Experimentally, unstrained ZnS (2H, P63mc) has a band gap of 3.91 eV (2 K, gap at Gamma). We ran HSE06@PBE on hexagonal zinc sulphide (uniaxial ε_[1-100] = +3%, ε_⊥ = 0) and found that its calculated band gap is 3.0 eV.

We ran GFN1-xTB (tight binding) on Sn₂GeSi (P-4m2, No. 115) (+1% biaxial strain in (001), no Poisson relaxation) and found that its lowest optical phonon at the zone centre (negative if imaginary) is 30.49 cm⁻¹.

Measurements on SnAu5 (R32) find a = 5.092, c = 14.333 Å (diffraction) and a density of 17.08 g/cm³ (ζ', hcp). We ran DFT (LDA) on SnAu₅ (R32, No. 155) and found that its lattice constant a is 5.054 Å, its lattice constant c is 14.34 Å, its density is 17.34 g/cm³ and its mean distance to the nearest neighbour is 2.888 Å.

We ran DFT (PBE) on TiHfSi₄ (F222, No. 22) (at 5 GPa) and found that its lattice constant a is 4.886 Å, its lattice constant b is 8.351 Å, its lattice constant c is 8.709 Å, its density is 6.330 g/cm³, its mean distance to the nearest neighbour is 2.576 Å and its shortest distance from Ti to its first shell of neighbours is 2.606 Å.

We ran DFT (r2SCAN) on Al₄NbTi (Amm2, No. 38) and found that its formation energy is -0.4 eV/atom.

When SnGe₄Te₅ (I4/mmm, No. 139) is calculated with DFT (PBEsol), the volume is 28 Å³/atom.

We ran r2SCAN+rVV10 on AuSbCl₂I₂ (P3m1, No. 156) (at 3 GPa) and found that its density of states within about 0.2 eV of the Fermi level is 0.466 states/eV per atom.

When perovskite-type rubidium niobate (Amm2, No. 38) is calculated with GW (G0W0 from LDA), the calculated band gap is 3.7 eV.

Measurements on unstrained SnSe (Fm-3m) find a volume of 27.27 Å³/atom (diffraction). We ran DFT (PBE) on rock-salt tin monoselenide (Fm-3m, No. 225) (biaxial ε_∥ = -1%, (001) plane) and found that its volume is 27 Å³/atom.

As measured, Bi2O2Se (I4/mmm) has a formation enthalpy of -438 kJ/mol, or -0.907 eV per atom (give or take 0.035, at 298 K, from decomposition pressures). When bismuth oxyselenide (I4/mmm, No. 139) is calculated with DFT (PBEsol) (remark: doubtful: it includes the strain energy of another functional's geometry), the formation energy is -1.0 eV/atom.

When Mo₄SSe₆Te (Pm, No. 6) (+4.5% [010] uniaxial strain) is calculated with PBE+D3(BJ), the energy relative to the unstrained cell is 18.52 meV/atom and the uniaxial stress, positive in tension is 6.327 GPa.

We ran AM05+U on Ti₃ScO₄ (Cmmm, No. 65) and found that its density of states within about 0.2 eV of the Fermi level is 0.515 states/eV per atom.

When V₂TiHfO₈ (P2, No. 3) (biaxial ε_∥ = -1.6%, (001) plane) is calculated with DFT (PBE), the density of states within about 0.4 eV of the Fermi level is 0.393 states/eV per atom, the spin polarisation near the Fermi level is 96.69 %, the largest spin moment on one atom is 1.076 μB and the mean in-plane stress, positive in tension is -4.537 GPa.

When Ni₂ZnO₄ spinel (+3.6% biaxial strain in (111), no Poisson relaxation) is calculated with DFT (PBE) (remark: doubtful: the average over energy may be far from the value at the Fermi level itself, and can even change the other way), the spin polarisation near the Fermi level is 85.92 %.

When zinc-blende InP (F-43m) (+2% uniaxial strain along [111]) is calculated with Vashishta (force field), the lowest optical phonon at the zone centre (negative if imaginary) is 308.8 cm⁻¹.

We ran DFT (r2SCAN) on Ba2ZrPbO6 (P4/mmm) and found that its formation energy is -2.8 eV/atom.

We ran DFT (PBEsol) on MoAs (P63/mmc) (on the lattice of MoP) and found that its density of states within about 0.2 eV of the Fermi level is 0.408 states/eV per atom.

We ran DFT (PBEsol) on Pd₅Ta (F-43m, No. 216) and found that its calculated band gap is 0.0 eV.

When V₂S₃Te (P3m1, No. 156) is calculated with DFT (r2SCAN), the magnetic moment is 0.3 μB/atom.

When a two-dimensional crystal of Zr₄S₅Se₃ (biaxially strained in plane by +3.2%) is calculated with RPBE, the calculated smallest direct gap is 1.021 eV.

We ran DFT (r2SCAN) on rock-salt tin antimonide (Fm-3m, No. 225) (biaxial ε_∥ = +3%, (001) plane) and found that its density of states within about 0.2 eV of the Fermi level is 0.445 states/eV per atom, its mean Fermi velocity is 13.08 10⁵ m/s, its energy relative to the unstrained cell is 22.23 meV/atom and its mean in-plane stress, positive in tension is 3.718 GPa.

We ran r2SCAN+D3(BJ) on InS (C2/m) and found that its shortest distance from In to another atom is 2.546 Å.

When a two-dimensional crystal of antimony sulfide (biaxially strained in plane by +1%) is calculated with hybrid DFT (HSE06), the calculated smallest direct gap is 1.361 eV.

We ran PET-MAD-S 1.6 (machine-learned potential) on SnGe₃Si₁₂ (R3m, No. 160) and found that its elastic constant C44 is 43.29 GPa, its Poisson's ratio (Hill average) is 0.246, its Vickers hardness (empirical estimate) is 7.337 GPa, its longitudinal speed of sound in a polycrystal is 6.654 km/s, its transverse speed of sound in a polycrystal is 3.860 km/s and its elastic Debye temperature is 459.1 K.

We ran DFT (PBE) on LiCuIn2Se4 (I-4) (-3.6% biaxial strain in the (001) plane) (remark: without LO-TO splitting) and found that its highest zone-center phonon is 373 cm-1.

We ran revTPSS on Al₆Cu₂PtMn₃ (P2/m, No. 10) (at 4.5 GPa) and found that its magnetic moment is 0.5 μB/atom.

We ran HSE06@PBE on Al₂Ga₂P₃As (Pm, No. 6) and found that its calculated band gap is 2.0 eV.

We ran DFT (LDA) on NbTiN₂ (P4/mmm, No. 123) (+0.5% [001] uniaxial strain) and found that its volume is 10 Å³/atom.

When GeHf₂O₆ (C222, No. 21) (biaxial ε_∥ = +1%, (100) plane) is calculated with DFT (PBE), the volume is 23 Å³/atom.

We ran MACE-MPA-0 (machine-learned potential) on In2GaAlSe6 (Cm) and found that its lowest optical phonon at the zone centre (negative if imaginary) is 36.67 cm⁻¹.

When Al₄Se₃S (P3m1, No. 156) (biaxial ε_∥ = -1.5%, (0001) plane) is calculated with PBE0@PBE, the calculated band gap is 2.7 eV.

We ran GFN1-xTB (tight binding) on GeSi5N8 (Pm) (+2% biaxial strain in the (001) plane) and found that its energy relative to the unstrained cell is 8.978 meV/atom and its mean in-plane stress, positive in tension is 6.151 GPa.